DFT results

Calculations on NbWSSe3 in P3m1 with PBEsol (remark: doubtful: it includes the strain energy of another functional's geometry) yield an energy of formation of -0.77 eV/atom.
Calculations on CaAgSiGe2 in I4mm with MS2 yield a density of states within about 0.2 eV of the Fermi level of 0.242 states/eV per atom.
With SevenNet-l3i5 (machine-learned potential), we obtain for LaZnAuAg in R3m a bulk modulus of 71 GPa.
Calculations on Ba2MgPd in R3m with r²SCAN yield an energy of formation of -0.34 eV/atom.
Experiment gives unstrained CN (Pbca) a highest zone-centre phonon of 2340 cm⁻¹ (20 K, Raman spectroscopy). Calculations on CN in Pnnm (-0.5% axial strain in the [010] direction) with optB88-vdW (remark: without LO-TO splitting) yield a top optical phonon of 1306 cm-1.
With PBEsol, we obtain for MgRhPdZn in F-43m a lowest optical phonon at the zone centre (negative if imaginary) of 161.0 cm⁻¹, an electron-phonon coupling constant λ of 0.110 and an electrons' mean free path at 300 K of 32.99 nm.
In experiments on unstrained MgO (Fm-3m), the volume is 9.34 Å³/atom (296 K, diffraction). Calculations on periclase (magnesium oxide) (+1% axial strain in the [111] direction) with WC yield a volume of 9.5 Å³/atom.
With MN15, we obtain for Al2Sn4O11 in P-1 a calculated band gap of 5.10 eV.
Calculations on Cu2GaBTe4 in I-4 (-1% axial strain in the [100] direction) with r²SCAN yield an energy relative to the unstrained cell of 0.478 meV/atom and a uniaxial stress, positive in tension of -0.627 GPa.
Calculations on lithium zinc arsenide in P4/nmm with LDA yield a volume of 16.4 Å³/atom.
With PBEsol, we obtain for Y3Au3Ag3Al2Ga in Imm2 (+3.6% uniaxial strain along [001]) (remark: without LO-TO splitting) a top optical phonon of 217 cm-1.
With SG4, we obtain for SrMg5P4 in P-3m1 a static permittivity of 17.2.